DFT results

Within r2SCAN+rVV10, Sm2(O2)(SeO3)2·2H2O in P21/c is found to have a density of 4.58 g/cm3 and an E_hull (compound itself excluded from the hull) of 77 meV atom⁻¹. The (001) facet of Pd19Tl5 in No. 25 was studied in r2SCAN (remark: on the Pd5Tl side of (001), next to Pd), where its H2O dissociation barrier starting from the gas-phase molecule at the r2SCAN level equals 0.24 eV, its dissociation barrier of adsorbed H2O (r2SCAN) equals 0.70 eV, its DFT-r2SCAN transition-state energy for bond cleavage in H2O equals 0.24 eV and its r2SCAN energy of H2O fragments coadsorbed on neighboring sites equals -0.33 eV. GaAl4Cr2V5O18 in No. 2 was studied in r2SCANh, where its theoretical Eg (direct) equals 1.75 eV and its E_hull (compound itself excluded from the hull) equals 28 meV atom⁻¹. Within r2SCAN, La3GaC in No. 62 is found to have a shear modulus G of 29 GPa and a Young's modulus (Y) of 75 GPa. Within the study of a defect (r2SCAN+rVV10, against HSE06's band edges, with one trapped carrier's self-interaction removed), N on O's site in Li3NdOTeSe in P4/nmm is found to have a defect formation enthalpy at mid-gap EF under the growth conditions most favourable to the defect of 0.25 eV. ScTiSb in No. 129 was studied in r2SCAN, where its shear modulus G equals 48 GPa and its Young's modulus (Y) equals 124 GPa. IrSnAs in No. 31 was studied in HSE06, where its theoretical Eg (direct) equals 0.63 eV. Au2TeCl6 in No. 12 was studied in r2SCAN+rVV10, where its density equals 4.55 g/cm3, its E_hull (compound itself excluded from the hull) equals 127 meV atom⁻¹ and its energy of cohesion equals 2.46 eV per atom. HfZrOsIn2 in No. 107 was studied in r2SCAN, where its ΔEf equals -0.32 eV per atom. Within r2SCAN, La2Ni2Cu in Cmcm is found to have a ΔEf of -0.24 eV per atom. Within r2SCAN, the (210) surface of NiFe2O4 in P4122 is found to have a surface energy σ of 1.53 J/m2. Within PBEsol, the (30-31) facet of LaNi2Ir3 in No. 191 (no spin) is found to have a surface energy σ of 2.33 J/m2. Within r2SCAN, magnesium sulfide (MgS) in No. 83 is found to have a V/N of 18.2 Å3/atom. Measurements on MgS (Fm-3m) find a volume of 17.61 Å³/atom (diffraction). Ag8Cu8AuAl15S32 in P-4 was studied in r2SCANh, where its ΔEf equals -0.88 eV per atom. The (210) facet of copper gallium telluride (CuGaTe2) in No. 33 was studied in r2SCAN+rVV10, where its surface energy σ equals 0.50 J/m2. Ta5C4N in R3m was studied in r2SCAN, where its theoretical electronic band gap equals 0.00 eV. Within r2SCAN, Zr3NiSi3 in Cmcm is found to have a density of 6.02 g/cm3, an E_hull (compound itself excluded from the hull) of 12 meV atom⁻¹, an energy of cohesion of 6.06 eV per atom and a total density of states (TDOS) at EF of 0.60 per eV per atom. Li2MgCl4 in No. 91 was studied in r2SCAN+rVV10, where its V/N equals 19.8 Å3/atom. Sr2Si5N8 in No. 31 was studied in PBEsol ΔSCF, scaled to measurement, where its lowest Ce³⁺ 4f–5d absorption energy equals 2.90 eV and its Ce³⁺ 5d–4f emission energy equals 2.55 eV. RbTi4GeO2Te2 in No. 123 was studied in r2SCAN, where its bulk elastic modulus equals 69 GPa. Cu2GeI4 in No. 166 was studied in r2SCAN+rVV10, where its ΔEf equals -0.23 eV per atom. Within r2SCAN+rVV10, TcGa31Sn7Sb16AsTe8 in No. 8 is found to have a V/N of 28.8 Å3/atom. Within the study of a defect (r2SCAN+rVV10, against HSE06's band edges), Ge incorporated on the As sublattice in MgInSnAs3 in No. 44 is found to have a defect formation enthalpy at mid-gap EF under the growth conditions most favourable to the defect of 0.80 eV. BaY2O2 in No. 139 was studied in r2SCAN+rVV10, where its surface energy for the energetically favored orientation and termination equals 0.58 J/m2 and its electron work function for the energetically most favorable surface orientation and termination equals 2.94 eV. Within r2SCAN, ScMo26 in Im-3m is found to have a magnetic moment per atom of 0.00 μ_B/atom. Within r2SCAN, Ba2Rh2Cu4P5 in No. 139 is found to have a shear modulus G of 44 GPa and a Young's modulus (Y) of 112 GPa. Within r2SCAN, Ca2DyNbO6 in No. 7 (remark: without LO-TO splitting) is found to have a highest optical phonon frequency at Γ of 739 cm^-1. Ni9Pt4SiTe25 in P3 was studied in r2SCAN, where its ΔEf equals -0.27 eV per atom. Within HSE06, dicalcium cuprate (Ca2CuO3) in No. 71 is found to have a ΔEf of -2.23 eV per atom. AgPN2 in No. 119 was studied in r2SCAN, where its V/N equals 11.7 Å3/atom. Ag3F5 in No. 12 was studied in r2SCAN, with the LDA for the positron, where its lifetime of delocalized positrons in the perfect lattice equals 182 ps. Within r2SCAN+U, CuCo2O3(OH) in Pmn21 is found to have a V/N of 8.8 Å3/atom.